Computed values

1. Cd2GaAsS2 (#156): HSE06 hybrid DFT theoretical bandgap 1.49 eV
2. Lu2Be2CoAlO8 (#14): HSE06 hybrid DFT theoretical bandgap 4.33 eV
3. Li2Be5P4 (#111): TASK theoretical smallest vertical gap minus fundamental gap at the TASK level 0.00 eV
4. Y2GeSe (#166): Meep, on r2SCAN WGP ER (λ = 365 nm) 20.3 dB, pass-axis transmittance of the wire grid at 365 nm 68 %
5. AgSe (#205), carriers: holes: PBEsol, with the gap widened to HSE06's high-frequency dielectric constant with the band gap corrected to the HSE06 value 8.9, static dielectric constant with the band gap corrected to the HSE06 value 10.4
6. SrDyAuTe3 (#62): r2SCAN+rVV10 density ρ 7.63 g cm⁻³
7. Ga3O4 (#10): r2SCAN meta-GGA modulus of rigidity 40 GPa, elastic modulus (E) 104 GPa
8. In3Te2Se2 (#12): r2SCAN+rVV10 net magnetization 0.00 μ_B/atom
9. zinc-blende gallium(III) arsenide: r2SCAN meta-GGA formation energy -0.45 eV atom⁻¹ [experimental value: formation enthalpy = -74.1 kJ/mol, or -0.384 eV/atom (zincblende, 298.15 K)]
10. W2Si3O12 (P1): r2SCAN meta-GGA theoretical bandgap 2.52 eV
11. lithium nickelate (LiNiO2) (#119): r2SCAN+U formation energy -1.50 eV atom⁻¹ [experimental value: LiNiO2 (R-3m): formation enthalpy = -593.2 kJ/mol (powder, 298 K, high-temperature oxide melt drop solution calorimetry)]
12. MgAl2GeN4 (#31): r2SCAN+rVV10 density ρ 3.91 g cm⁻³, formation energy with respect to competing phases 5 meV per atom, cohesive energy (E_coh) 5.30 eV atom⁻¹